{"formula": "Ge3TiO8", "sg": "P2/m", "case": "constrained to the Ge3HfO8 lattice", "xc": "r2SCAN meta-GGA", "directionally averaged hole effective mass (harmonic mean) [m₀]": 1.503}
{"formula": "MoAlN", "sg": "P4/nmm", "xc": "optB86b-vdW", "electronic density of states near the Fermi level (within about 0.2 eV) [states/eV per atom]": 0.435}
{"formula": "YScN2", "sg": "P4/mmm", "case": "-4.5% uniaxial strain along [100]", "xc": "PET-OMat-S (machine-learned potential)", "lowest q = 0 optical phonon frequency ν_opt (minus sign if imaginary) [cm^-1]": -179.5}
{"formula": "ScNbO4", "sg": "P-4m2", "xc": "DFT (PBE)", "formation energy [eV/atom]": -2.94}
{"formula": "Mn2NiAu", "sg": "P4/mmm", "xc": "DFT-LDA", "electronic density of states near the Fermi level (within about 0.2 eV) [states/eV per atom]": 0.832, "mean magnitude of the group velocity on the Fermi surface [10⁵ m/s]": 3.336, "spin polarization near the Fermi level [%]": -59.26, "maximum atom-resolved spin moment [μB]": 3.341}
{"formula": "hexagonal ZnSe", "xc": "MACE-MPA-0+D3(BJ) (machine-learned potential)", "bulk modulus [GPa]": 67, "measured": "ZnSe (zincblende, F-43m): bulk modulus = 62.4 GPa"}
{"formula": "BaFeHfO4", "sg": "I4mm", "xc": "DFT (PBEsol)", "electronic density of states near the Fermi level (within about 0.2 eV) [states/eV per atom]": 0.293, "spin polarization near the Fermi level [%]": -66.23, "maximum atom-resolved spin moment [μB]": 2.226}
{"formula": "Rb2WCl6", "sg": "Fm-3m", "case": "at p = 2 GPa", "xc": "DFT (PBE)", "mean atomic volume [Å³ per atom]": 26.1, "measured": "Rb2WCl6 (Fm-3m) at ambient pressure: volume = 27.42 Å³/atom (293 K, diffraction)"}
{"formula": "MnFeGe4", "sg": "I422", "case": "under biaxial strain of +2% in the (100) plane", "xc": "PW91", "electronic density of states near the Fermi level (within about 0.2 eV) [states/eV per atom]": 0.577}
{"formula": "Ni3In3Sn2", "sg": "Pmm2", "xc": "optB88-vdW", "formation energy [eV/atom]": 0.19}
{"formula": "ZrVMo2", "sg": "P2/m", "xc": "SevenNet-l3i5 (machine-learned potential)", "formation energy [eV/atom]": 0.08}
{"formula": "In2NAs", "sg": "P-4m2", "xc": "MACE-MPA-0 (machine-learned potential)", "mean atomic volume [Å³ per atom]": 21.8}
{"formula": "MgCd2Zn3O6", "sg": "C222", "case": "+1% biaxial strain in the (010) plane", "xc": "HSE06@PBE", "calculated lowest direct band-gap energy E_dir [eV]": 2.032}
{"formula": "BiScO3", "sg": "I4/mcm", "xc": "r2SCAN meta-GGA", "mean atomic volume [Å³ per atom]": 13.0, "measured": "BiScO3 (C2): volume = 13.73 Å³/atom (diffraction)"}
{"formula": "K4ZrCO6", "sg": "Imm2", "xc": "B3LYP", "calculated lowest direct band-gap energy E_dir [eV]": 5.268}
{"formula": "ordered W0.5Mo0.5SSe", "sg": "P-6m2", "xc": "DFT-LDA", "directionally averaged hole effective mass (harmonic mean) [m₀]": 0.754}
{"formula": "InGa3Al2N6", "sg": "P-4m2", "xc": "r2SCAN meta-GGA", "remark": "doubtful: it includes the strain energy of another functional's geometry", "formation energy [eV/atom]": -0.83}
{"formula": "ordered Co2Hf0.5Zr0.5Si2", "sg": "Cmmm", "xc": "PET-OMat-S (machine-learned potential)", "bulk modulus [GPa]": 180}
{"formula": "Ti6AlSiC4", "sg": "P-6m2", "xc": "WC", "electronic density of states near the Fermi level (within about 0.4 eV) [states/eV per atom]": 0.317}
{"formula": "ordered HfSn0.5Ge0.5O4", "sg": "Immm", "case": "under biaxial strain of -2.4% in the (001) plane", "xc": "HSE06 hybrid DFT", "calculated lowest direct band-gap energy E_dir [eV]": 3.886}
{"formula": "MgZn2O3", "sg": "Cm", "case": "under biaxial strain of +2.4% in the (100) plane", "xc": "DFT (PBEsol)", "mean atomic volume [Å³ per atom]": 12.1}
{"formula": "zinc-blende CdS", "sg": "F-43m", "case": "under biaxial strain of -1.5% in the (110) plane", "xc": "DFT (PBE)", "mean atomic volume [Å³ per atom]": 25.5, "measured": "unstrained CdS (F-43m): volume = 24.81 Å³/atom (diffraction)"}
{"formula": "FePt2Ni", "sg": "P4/mmm", "xc": "revPBE", "magnetic moment per atom [Bohr magnetons per atom]": 1.20}
{"formula": "B2 YMg", "sg": "Pm-3m", "xc": "DFT (PBE)", "mean atomic volume [Å³ per atom]": 28.1, "measured": "volume = 27.65 Å³/atom (diffraction)"}